Calculated properties

- ScInAlGaN4 [P2/m]: GGA-PBEsol calculated smallest direct gap 1.081 eV
- InAlO3 [C2/m]: HSE06@PBE calculated band gap 3.57 eV
- Sc$_2$InGaO$_6$ [R3, rhombohedral], -2.25% biaxial strain in (10$\bar{1}$0), no Poisson relaxation: GGA-PBE (remark: doubtful) hole mass (harmonic mean over directions) 1.979 m_e
- Al$_4$P$_3$As [Amm2, orthorhombic]: WC (remark: doubtful: it includes the strain energy of another functional's geometry) formation energy -0.55 eV per atom
- TeI2 [P42/mnm]: rSCAN calculated smallest direct gap 1.004 eV
- 2H-SiGe, under biaxial strain of +3% in the (0001) plane: rSCAN lowest optical phonon at the zone centre (negative if imaginary) 75.26 cm⁻¹
- Cd$_2$AsCl [P3m1, trigonal]: PET-OMat-S (machine-learned potential) (remark: without LO-TO splitting) highest zone-center phonon frequency 202 cm⁻¹
- Ba$_3$Ti$_2$SnO$_9$ [Pmm2, orthorhombic], uniaxially strained by +1.5% along [010]: MACE-MPA-0 (machine-learned potential) energy relative to the unstrained cell 1.832 meV/atom, uniaxial stress, positive in tension 2.798 GPa
- MnFeBr$_4$, isolated sheet, uniaxial strain ε$_{yy}$ = +2%, y in-plane and ⊥ shortest lattice vector: GGA-PBEsol work function 5.22 eV
- cubic BaZrO$_3$ [Pm$\bar{3}$m, cubic], under biaxial strain of -1% in the (111) plane: GGA-PBE (remark: without LO-TO splitting) highest zone-center phonon frequency 499 cm⁻¹ [experimental value: unstrained BaZrO3 (cubic perovskite, Pm-3m): highest zone-centre phonon 516 cm⁻¹ (single crystal, infrared reflectivity with Kramers-Kronig analysis)]
- Rh$_5$B$_4$ [P6$_3$/mmc, hexagonal], uniaxially strained by -1.5% along [11$\bar{2}$0]: GGA-PBEsol (remark: doubtful) density of states within about 0.4 eV of the Fermi level 0.326 states/eV per atom
- Na$_3$AgO [Pm$\bar{3}$m, cubic], -2.4% biaxial strain in (001), no Poisson relaxation: HSE06@PBE calculated smallest direct gap 1.377 eV
- Na$_2$H$_2$OS [Pm, monoclinic]: HSE06 hybrid DFT calculated smallest direct gap 4.759 eV
- Zn$_2$SiO$_4$ [I$\bar{4}$2d, tetragonal]: AM05 (remark: doubtful: it includes the strain energy of another functional's geometry) formation energy -1.99 eV per atom [experimental value: Zn2SiO4 (R-3): formation enthalpy -1636.7 kJ/mol (298 K)]
- Ce$_2$ZrO$_6$ [P$\bar{3}$m1, trigonal], under biaxial strain of +1.6% in the (0001) plane: CHGNet 0.3.0+D3(BJ) (machine-learned potential) energy relative to the unstrained cell 4.963 meV/atom, mean in-plane stress, positive in tension 3.767 GPa
- LaAsTe3 [P21/m]: MACE-MPA-0 (machine-learned potential) (remark: doubtful: it relaxed to a cell whose proportions differ from the given one's by over 8%) volume 31.0 Å³ per atom
- RhPt [R-3m], -1.5% biaxial strain in the (10-10) plane: GGA-PBEsol volume 14.1 Å³ per atom
- InAlN$_2$ [Pmc2$_1$, orthorhombic]: GGA-PBEsol lowest optical phonon at the zone centre (negative if imaginary) 94.24 cm⁻¹
- PbBeS$_2$ [P3m1, trigonal]: MACE-MPA-0 (machine-learned potential) (remark: doubtful: it relaxed to a cell whose proportions differ from the given one's by over 8%) lowest optical phonon at the zone centre (negative if imaginary) 58.76 cm⁻¹
- Ag$_2$CuSn [Pm, monoclinic], under biaxial strain of +2.4% in the (001) plane: GGA-PBEsol (remark: doubtful) energy relative to the unstrained cell 5.792 meV/atom
- SnPt3SSe7 [P3m1]: GFN1-xTB (tight binding) density of states within about 0.4 eV of the Fermi level 0.438 states/eV per atom
- SnGeSi$_2$O$_8$ [Imm2, orthorhombic], uniaxial strain ∥ [010]: +1.5%, transverse dimensions constant: rSCAN mean electron effective mass 0.32 electron masses
- Ga$_3$AlO$_6$ [Cm, monoclinic], +1.6% biaxial strain in (001), no Poisson relaxation: GGA-PBEsol (remark: doubtful) hole mass (harmonic mean over directions) 5.091 m_e
- RbFe$_2$F$_7$ [Cmmm, orthorhombic]: PBE+U lattice constant a 6.347 Å, lattice constant b 10.86 Å, lattice constant c 3.958 Å